When a sheet of WSSe [P-3m1] (4 layers) is calculated with HSE06@PBE, the calculated direct band gap is 2.260 eV. In experiments on WSSe (alloy, P63/mmc), the optical gap is 1.77 eV (1 layer, micro-photoluminescence peak).